Calculated properties

Compound & Symmetry & System & expt. & Method & Remark & Calculated band gap [eV] \\
\hline
BN & Fmm2 & sheet, 3 layers & BN (hexagonal, P63/mmc): band gap 5.9 eV (monolayer, 298 K, approximate value) & rev-vdW-DF2 & - & 3.79 \\
Fe3CoB2 & Fmm2 & (110) surface, 7.0 Å film & - & DFT-LDA & - & 0.00 \\
B2NP & #160 & (11-20) slab, 8.6 Å thick & - & DFT-LDA & doubtful: the gap is so narrow that the bands may be crossed or inverted & 0.08 \\
Rh3Si2 & #164 & (0001) slab, 10.1 Å thick & - & WC & - & 0.00 \\
Ga2Te3 & Cc & - & Ga2Te3 (sphalerite, F-43m): band gap 1.35 eV (298 K) & DFT-LDA & - & 0.45 \\
BaSrTiPbO6 & Pmm2 & - & - & HSE06 hybrid DFT & - & 2.52 \\
Zn5S3Te2 & #5 & (100) slab, 8.9 Å thick & - & GGA-PBEsol & - & 1.27 \\
Al4GaAs5 & #44 & - & - & HSE06@PBE & - & 2.11 \\
NiPdSi & #189 & - & - & r2SCAN meta-GGA & - & 0.00 \\
TaCu3Se3S & #160 & - & - & HSE06 hybrid DFT & - & 2.53 \\
GaAlLi2Te4 & #82 & - & - & HSE06@PBE & - & 2.37 \\
AlIn2P2Sb & #44 & (010) slab, 4.3 Å thick & - & r2SCAN+D4 & - & 1.25 \\
Bi3SbTe6 & Pm & sheet, 2 layers & - & DFT-LDA & - & 0.44 \\
W2MoSiGe5 & C2 & - & - & GGA-PBE & - & 0.00 \\
AgMg & #166 & - & AgMg (Pm-3m): band gap 0 eV (metallic, no gap) & WC & - & 0.00 \\
B20 RuSi & - & (001) slab, 11.7 Å thick & bulk RuSi (P213): band gap 0.31 eV (activated resistivity) & r2SCAN0 & - & 0.00 \\
ZrHfO4 & #11 & (010) slab, 7.1 Å thick & - & GGA-PBE & - & 3.55 \\
Sn2CdBeP4 & #82 & - & - & HSE06@PBE & - & 1.53 \\
Ca6N2BiSb & #225 & - & - & GGA-PBEsol & - & 0.40 \\
Ag4IBr3 & #221 & - & AgBr0.75I0.25 (alloy, Fm-3m): band gap 2.45 eV (4.2 K, analysis of the indirect optical absorption edge) & GFN1-xTB (tight binding) & - & 1.54 \\
Pt2GeCO2 & Pc & (010) surface, 10.8 Å film & - & HSE06@PBE & - & 0.94 \\
Ge2Si3 & #12 & (001) slab, 10.7 Å thick hydrogen-passivated film & - & HSE06@PBE & - & 1.90 \\
sphalerite ZnTe & - & - & band gap 2.26 eV (bulk) & HSE06@PBE & - & 2.08 \\
Ta2O5 & Pmmn & (100) surface, 9.6 Å film & bulk Ta2O5 (phase not stated): band gap 4.0 eV & HSE06@PBE & - & 4.20 \\
Al2InP3 & #44 & (010) slab, 11.9 Å thick & - & PBE+D3(BJ) & - & 1.12 \\
Zn2ScTe3H & #187 & (11-20) slab, 3.9 Å thick & - & r2SCAN meta-GGA & - & 1.11 \\
InS & #187 & - & InS (orthorhombic, Pnnm): band gap 1.9 eV & rev-vdW-DF2 & - & 0.61 \\
akimotoite (MgSiO3) & R-3 & (10-11) surface, 3.9 Å film & bulk MgSiO3 (enstatite, Pbca): band gap 8.8 eV (300 K, normal-incidence specular reflectance) & PBE+D3(BJ) & - & 2.88 \\
ZnNaP & #129 & - & - & HSEsol & - & 1.74 \\
TiHf3S8 & #164 & freestanding sheet, number of layers: 1 & - & HSE06 hybrid DFT & - & 1.51 \\
rhombohedral MoS2 & - & freestanding sheet, 2-layer & - & HSE06@PBE & - & 1.76 \\
TiGeSi & - & film, in (001) orientation,, film thickness ~9 Å, plane indexed on the ordered lattice, Pd replacing the outermost Ge atoms & - & GGA-PBEsol & - & 0.00 \\